Simulation summary

formula; space group; system; method; remark; V/N [Å^3/atom]; expt.
CuScGaTe₄; P222; -; r2SCAN; -; 32.4; -
PbMn₄Se₂Te₃; I4̄m2; -; PET-OMat-S (machine-learned potential); -; 32.0; -
AgScPt₂Ga₂; P3̄m1; -; r2SCAN-L; -; 16.7; -
MgBi₂O₆; P4̄2₁m; -; r2SCAN; -; 13.1; -
LiNbIrAl; P4̄2m; +0.8% biaxial strain in the (100) plane; HSE06; -; 14.7; -
V₃HfCN₃; P4/mmm; -; PBEsol; -; 9.5; -
MgPb₂ZnS₄; I4̄; -; PET-OMAD-S (machine-learned potential); doubtful: the cell's symmetry or starting geometry may have kept it from a lower structure; 26.4; -
1T-VS₂; -; -; rev-vdW-DF2; -; 16.7; -
H₃PO₄; Cm; at 4 GPa; LDA; -; 7.1; H3PO4 (P212121) at ambient pressure: volume = 8.30 Å³/atom (295 K, diffraction)
HgGaC₄N₄S₄; I4̄; -; PBEsol; -; 21.6; -
C₄H₆N₄O₄; R3̄; at 6 GPa; rVV10; -; 7.7; C4H6N4O4 (R-3) at ambient pressure: volume = 9.41 Å³/atom (293 K, diffraction)
V₄Pt₃Co; P4/mmm; -; SevenNet-0 (machine-learned potential); -; 14.2; -